Simulation summary

Within MACE-MPA-0+D3(BJ) (machine-learned potential), CaMg2I6 (C2/m) is found to have a mean atomic volume of 36 Å³/atom. Within DFT-PBEsol, substitutional Ni on the Al site (Ni_{Al}) in CuPt-ordered Ga0.5Al0.5As (1 in 7) (remark: doubtful: the moment doesn't fit the electron count, so bands are partly filled on this k-mesh) is found to have a net μ_spin per cell of 2.251 μB and a max. atomic spin moment m_s of 0.858 μB. Mo4W3 (C2/m, #12) was studied in MACE-MPA-0 (machine-learned potential), where its G_H equals 130.8 GPa, its modulus of elasticity (Hill average) equals 347.2 GPa, its ν (Hill average) equals 0.327, its speed of sound (longitudinal, polycrystalline) equals 6.031 km/s, its polycrystalline transverse sound velocity equals 3.055 km/s and its Θ_D (elastic) equals 406.1 K. Within DFT-PBEsol, ZnBe3S2Se2 (R3m, #160) is found to have an electron band mass of 0.38 m_0. The (110) surface of CaCrO4 (calcium chromate) (I4_1/amd, #141) (10.4 Å film) was studied in WC (remark: doubtful), where its ionization potential (IP) equals 7.3 eV. Neutral H in an interstitial position (H_{i}) in Ti3CN2 (P-3m1, #164) (48-atom cell, from the pure elements) was studied in r2SCAN+rVV10 (remark: doubtful: it includes the strain energy of another functional's geometry), where its ΔE_f equals 1.7 eV. Within TPSS, substitutional Ge on the Al site (Ge_{Al}) in fluorite-type CuAl2 (12.5% Ge) (remark: doubtful) is found to have a density of states N(E) averaged over approximately E_F ± 0.4 eV of 0.296 states/eV per atom. Measurements on CuInSe2 (I-42d) find an ionisation energy of 5.65 eV (single crystal, (011) face, photoelectron spectroscopy). Within DFT-PBE, the chalcopyrite copper indium diselenide(110) surface (I-42d, #122) (8.3 Å film) is found to have an ionization potential (IP) of 5.0 eV.